DFT results

Compound  Space group  System  Method  Remark  Result  experimental value
FeMoSi2  P21  (001) surface, 9.4 Å film  PBEsol  -  E$_{vac}$ − E$_F$ 3.9 eV  -
Janus SnSSe  -  biaxially strained by +0.75% in the (0001) plane  HSE03  -  computed largest energy gap near the Fermi level 1.278 eV; computed energy gap between occupied and unoccupied states 1.278 eV  SnSSe (alloy, P-3m1): band gap = 1.59 eV (nanostructure, diffuse reflectance)
Ca$_2$Y$_2$CAs$_2$  P$\bar{6}$m2  (11$\bar{2}$0)-oriented surface, thickness t = 8.3 Å  PBEsol  -  E$_{vac}$ − E$_F$ 3.1 eV  -
MoReS$_4$  Pmma  freestanding sheet, number of layers: 1  LDA (VWN)  -  computed E$_{gap}$ 0.0 eV  -
nickel monoboride (NiB)  Cmcm  (001)-oriented surface, thickness t = 8.9 Å  PBEsol  -  γ$_{surf}$ 2.8 J/m2  -
Ba$_2$Pd$_7$Hg$_3$O$_{14}$  C2/m  neutral vacant O site (site 5 of 5), vs. pure elements, 26 atoms/cell  MACE-MPA-0 (machine-learned potential)  -  defect formation enthalpy ΔH$_f$ 1.8 eV  -
BaCeO$_2$F$_2$  R3m  -  PBE  -  Voigt–Reuss–Hill shear modulus 30.62 GPa; Hill-averaged Young's modulus 82.62 GPa; C$_{11}$ 123.1 GPa; C$_{12}$ 87.68 GPa; C$_{13}$ 64.43 GPa  -
Al3Ga3As4Bi2  Cm  neutral Ga-on-As antisite (site 2 of 2), 48-atom cell  r2SCAN  -  mean radial displacement of the defect's first coordination shell (positive outward) -0.025 Å; largest displacement of a host atom 0.117 Å  -
Ta$_2$AgCu$_3$  P3m1  W-on-Ta substitution (next to 3 Ag, 3 Cu and 6 Ta), x_W = 25%  LAK  -  density of states within about 0.4 eV of the Fermi energy 0.521 states/eV per atom  -
MgZnO$_2$  Pm  neutral vacant Zn site (site 2 of 3), calculated in a cell of 24 atoms  PBEsol  -  net spin magnetisation per cell 2 μ_B; largest on-site spin moment 0.369 μ_B  -
NaCl-type sodium hydride  -  (001)-oriented surface, thickness t = 12.0 Å  r2SCAN  -  conduction band minimum below the vacuum level 0.6 eV  -
alpha-silicon nitride  P31c  S-on-N substitution (site 4 of 4), site fraction 1/16  PBE  doubtful: it includes the strain energy of another functional's geometry  substitutional energy 4.7 eV  -
Sr2Ca2SiGe  Pmn21  (100) surface, 7.4 Å film  PW91  doubtful: it includes the strain energy of another functional's geometry  γ$_{surf}$ 0.7 J/m2  -
potassium aluminum tetrafluoride (KAlF$_4$)  -  (100) thin film, approximately 7 Å thick, indexed in the ordered unit cell, with Cl on the outermost F sites  PBE  -  mean distance to the closest neighbouring atom 1.964 Å; thickness d from the bottommost to the topmost atom 7.695 Å; substituent–host NN distance in the slab 2.145 Å  -
ZrVSe$_4$  Pc  (010)-oriented surface, thickness t = 19.0 Å  PBEsol  -  E$_{vac}$ − E$_F$ 5.2 eV  -
ZnAlGaSe$_4$  I$\bar{4}$  -  PBE  -  ε$_∞$ (isotropic average) 6.931; zero-frequency electronic refractive index (directional average) 2.633  -
AgPAsI  Pmm2  (110)-oriented surface, thickness t = 8.2 Å  PBE+D3(BJ)  doubtful: it includes the strain energy of another functional's geometry  γ$_{surf}$ 0.2 J/m2  -
ScGaP$_2$O$_8$  P$\bar{4}$  -  PBEsol  -  D$_{calc}$ 2.450 g/cm3; mean distance to the closest neighbouring atom 1.599 Å; unit-cell parameter a 5.171 Å; length of lattice vector c 7.720 Å; mean separation ⟨d⟩ between scandium and its 4 closest neighbors 1.954 Å; mean separation ⟨d⟩ between gallium and its 4 closest neighbors 1.828 Å  -
Li$_4$AgCuSb$_2$  R3m  (11$\bar{2}$0)-oriented surface, thickness t = 4.6 Å  vdW-DF-C09  -  conduction band minimum below the vacuum level 2.6 eV  -
ilmenite magnesium metatitanate  -  (11$\bar{2}$0)-oriented surface, thickness t = 10.2 Å  PBE0  -  ionization energy 8.3 eV  -
InGa$_2$Al$_2$As$_5$  R3m  (11$\bar{2}$0)-oriented surface, thickness t = 4.1 Å  LDA  -  ionization energy 5.4 eV  -
TaNb$_3$V$_2$C$_6$  C2/m  -  r2SCAN  -  density of states within about 0.4 eV of the Fermi energy 0.401 states/eV per atom  -
TaWN2  Pmm2  neutral Ta vacancy (site 2 of 2), 24-atom cell  r2SCAN  -  mean radial displacement of the defect's first coordination shell (positive outward) 0.103 Å; largest displacement of a host atom 0.119 Å  -
Ga2TeSe  P63mc  sheet, 2 layers  r2SCAN+D3(BJ)  -  cleaving energy 0.3 J/m2  -
BaCa$_2$PbO  P4/mmm  -  SevenNet-l3i5 (machine-learned potential)  -  Voigt–Reuss–Hill shear modulus 18.16 GPa; Hill-averaged Young's modulus 46.30 GPa; highest zone-center phonon frequency of the computed cell 242.4 cm⁻¹  -
B1 magnesium sulphide  -  (001)-oriented surface, thickness t = 10.4 Å  PBE  -  γ$_{surf}$ 0.4 J/m2  -
CuAgI$_2$  P$\bar{4}$m2  -  MACE-MPA-0 (machine-learned potential)  -  cell volume per atom 32 A^3/atom  -
HfZrN$_2$  C2/m  (010)-oriented surface, thickness t = 4.8 Å  PBE  -  density of states within about 0.2 eV of the Fermi energy 0.662 states/eV per atom  -
MgZn$_3$O$_4$  I$\bar{4}$2m  neutral vacant O site, vs. pure elements, 32 atoms/cell  SevenNet-l3i5 (machine-learned potential)  -  defect formation enthalpy ΔH$_f$ 4.5 eV  -
nickel (Ni)  -  Ir substitutional, site fraction 1/27  r2SCAN  -  density of states within about 0.4 eV of the Fermi energy 1.125 states/eV per atom; spin polarisation near the Fermi level -71.59 %; largest on-site spin moment 0.806 μ_B  -
LuNbO4  P21  -  PBE  -  D$_{calc}$ 7.791 g/cm3; mean distance to the closest neighbouring atom 2.018 Å; unit-cell parameter a 5.173 Å; unit-cell parameter b 5.168 Å; length of lattice vector c 5.360 Å; β angle of the conventional unit cell 99.21 degrees  -
Si$_2$CO$_6$  C2  B-on-C substitution, site fraction 1/4  PBE  doubtful: the run may have ended in a false, metastable or unconverged electronic or spin state  net spin magnetisation per cell 0.000 μ_B; largest on-site spin moment 0.000 μ_B  -